Calculated properties

| Crystal | Space group | Case | Theory | Remark | Result | measured |
|---|---|---|---|---|---|---|
| AlRhF6 | R-3, rhombohedral | +3% [1-100] uniaxial strain, lateral dimensions fixed | PBEsol | without LO-TO splitting | highest zone-center phonon 644 cm⁻¹ | - |
| SnSi6C | P3m1, trigonal | pressure: 5 GPa | r2SCAN | - | lowest optical phonon at the zone centre (negative if imaginary) 49.55 cm⁻¹ | - |
| Pb3ZnS4 | P4/mmm, tetragonal | - | PBEsol | without LO-TO splitting | highest zone-center phonon 316 cm⁻¹ | - |
| Zn2SiO4 | I-42m | - | rigid-ion Morse (force field) | - | volume 12 Å³ per atom | Zn2SiO4 (R-3): volume = 12.42 Å³/atom (diffraction) |
| LaCuIn2Si | Imm2, orthorhombic | - | HSE06 | without LO-TO splitting | highest zone-center phonon 321 cm⁻¹ | - |
| CdPdAu6 | I4/mmm, tetragonal | pressure: 6 GPa | r2SCAN+SOC | - | density of states within about 0.2 eV of the Fermi level 0.291 states/eV per atom | - |
| In2AlPAs2 | Cm, monoclinic | - | PBEsol | - | volume 25 Å³ per atom | - |
| 2H-TaS2 | P63/mmc | -3% biaxial strain in the (0001) plane | rVV10 | without LO-TO splitting | highest zone-center phonon 390 cm⁻¹ | unstrained TaS2 (2H, P63/mmc): highest zone-centre phonon = 404 cm⁻¹ (single crystal, 300 K, Raman spectroscopy) |
| RuRh3 | I4/mmm, tetragonal | - | PBEsol | - | bulk modulus 309 GPa | - |
| ZrIrAuIn | F-43m | - | r2SCAN | without LO-TO splitting | highest zone-center phonon 164 cm⁻¹ | - |
| Pt5S3Se5Te2 | P3m1, trigonal | - | HSEsol | - | density of states within about 0.4 eV of the Fermi level 0.154 states/eV per atom | - |
| K3Ta2PO9 | P-3m1 | - | r2SCAN+D3(BJ)-ATM | - | volume 11 Å³ per atom | - |
| Co2B | I4/mcm, tetragonal | - | r2SCAN+rVV10 | - | volume 9 Å³ per atom | volume = 8.85 Å³/atom (diffraction) |
| SiC | Imm2, orthorhombic | +3% equibiaxial strain in (001) | HSE06 | - | calculated band gap 1.0 eV | unstrained SiC (4H polytype, P63mc): band gap = 3.26 eV |
| Ga4NSbPAs | I-4, tetragonal | - | PET-OMat-S (machine-learned potential) | - | volume 21 Å³ per atom | - |
| Hf2NbSe2Te4 | P3m1, trigonal | - | r2SCAN+rVV10 | - | formation energy -1.0 eV per atom | - |